crystal & symmetry & system & experiment & method & remark & result \\
\hline
titanium lead oxide (Ti3PbO) & Pm-3m & - & - & SevenNet-0 (machine-learned potential) & - & bulk modulus 186 GPa \\
Ni2Cu2Al3 & I4mm & +2.4% biaxial strain in the (001) plane & - & r²SCAN & - & density of states within about 0.2 eV of the Fermi level 0.324 states/eV per atom; energy relative to the unstrained cell 5.561 meV/atom; mean in-plane stress, positive in tension 3.509 GPa \\
Ca2CrSbO6 & C2/m & parallel spins & Ca2CrSbO6 (P21/c): ordered moment = 2.564 μB (for Cr, 2 K, neutron powder diffraction) & optB86b-vdW+U & - & largest spin moment on one atom 2.885 μB \\
Rh7Ag & Fm-3m & - & - & r²SCAN & - & bulk modulus 251 GPa \\
Be8ZrTa3 & Fmmm & - & - & PET-OMat-S (machine-learned potential) & - & lowest optical phonon at the zone centre (negative if imaginary) 49.42 cm⁻¹ \\
GeHfO3 & R3m & - & - & PBEsol & - & formation energy -2.59 eV/atom \\
intermetallic Ba2Pd2Al & Fdd2 & - & - & PBEsol & doubtful & lattice constant c 6.198 Å \\
Au3AgIn3Sb2 & I-4m2 & -3% biaxial strain in the (110) plane, other dimensions held & - & HSE06 & - & density of states within about 0.2 eV of the Fermi level 0.224 states/eV per atom; energy relative to the unstrained cell 22.89 meV/atom; mean in-plane stress, positive in tension -5.541 GPa \\
Ga6AlP6As & R3m & at a pressure of 1 GPa & - & PBEsol & - & volume 20.3 Å³/atom \\
ordered Hf0.75Zr0.25S1.25Se0.75 & P3m1 & - & - & TM & - & calculated band gap 0.24 eV \\
BaSrSn2Se4 & P2/m & - & - & optB88-vdW & - & formation energy -1.42 eV/atom \\
Nb3CN2 & Immm & - & - & r²SCAN+rVV10 & - & calculated band gap 0.00 eV \\
intermetallic Co2CuAl3 & P3m1 & - & - & SevenNet-0 (machine-learned potential) & - & formation energy -0.01 eV/atom \\
intermetallic FeRhCo2 & P4/mmm & - & - & PBEsol & - & elastic constant C12 151.6 GPa; elastic constant C13 132.9 GPa; elastic constant C33 253.1 GPa; elastic constant C44 143.7 GPa; largest spin moment on one atom 2.518 μB; Poisson's ratio (Hill average) 0.259 \\
stannite-type Cu2HgSiTe4 & - & at a pressure of 4 GPa & - & MACE-MPA-0 (machine-learned potential) & - & volume 27.1 Å³/atom \\
CdZrF6 (cadmium hexafluorozirconate) & Cmme & keeping the PbZrF6 lattice & - & r²SCAN & - & onset of strong absorption (10 per μm) 5.581 eV; reflectance at 589 nm 5.429 %; refractive index at 589 nm 1.608; extinction coefficient at 589 nm 0.000; refractive index at 193 nm 1.760; extinction coefficient at 193 nm 0.269 \\